First-principles data

MoTaS2Se2 (space group P-6m2, No. 187); r2SCAN; D(E) averaged from about 0.2 eV below to about 0.2 eV above E_F 0.418 states/eV per atom
Lu2Si2O7 (space group Fd-3m, No. 227), +1% uniaxial strain along [110], other dimensions held; r2SCAN (remark: doubtful); reciprocal of the direction-averaged inverse hole effective mass 1.349 m_e
CuAlTe2 (space group I-42d); LDA; calculated band gap 1.25 eV; vs experiment: band gap = 2.06 eV
Pd5Ca (space group P6/mmm, No. 191); PBEsol; lattice constant a 5.257 angstrom; cell length c 4.385 angstrom; ρ 9.052 g/cm³; average distance from each atom to its closest neighbor 2.709 angstrom; vs experiment: a = 5.147, c = 4.224 Å (diffraction)